First-principles data

Cu<sub>2</sub>InAlO<sub>4</sub> (C2/m), +1% uniaxial strain along [100] by HSEsol => calculated band gap 2.3 eV
ScGe2SbTe5 (P3m1) by DFT (LDA) => calculated band gap 0.3 eV
MgGeO<sub>2</sub> (Amm2) by GLLB-SC => calculated band gap 2.3 eV
B2 AlRu (Pm-3m) by WC => calculated band gap 0.0 eV; vs expt.: band gap 0 eV (metallic, no gap)
Mg5Se2Te3 (C2/m), +1.12% shear strain between [100] and [010] by DFT (PBEsol) => calculated band gap 0.8 eV
AgPbSn (Fmmm) by DFT (r2SCAN) => calculated band gap 0.0 eV
ordered W<sub>0.5</sub>Mo<sub>0.5</sub>S<sub>2</sub> (P-3m1) by PBE0@PBE => calculated band gap 1.9 eV; vs expt.: W0.5Mo0.5S2 (alloy, P63/mmc): band gap 1.4 eV (photoluminescence at ambient conditions)
ZrCl<sub>3</sub> (P6<sub>3</sub>/mcm) by r2SCAN+rVV10 => calculated band gap 0.0 eV
ZrSSe (P3m1) by hybrid DFT (HSE06) => calculated band gap 1.1 eV; vs expt.: ZrSSe (P-3m1): band gap 1.46 eV (single crystal, n-type, approximate)
GeSi3 (P2/m) by GFN1-xTB (tight binding) (remark: doubtful: the gap is so narrow that the bands may be crossed or inverted) => calculated band gap 0.1 eV
FeCo<sub>2</sub>Ni<sub>3</sub> (P2/m), +1.5% biaxial strain in the (001) plane by DFT (LDA) => calculated band gap 0.0 eV
Ti<sub>3</sub>NbO<sub>8</sub> (P2/m), +1.5% biaxial strain in the (100) plane by r2SCAN+SOC => calculated band gap 0.0 eV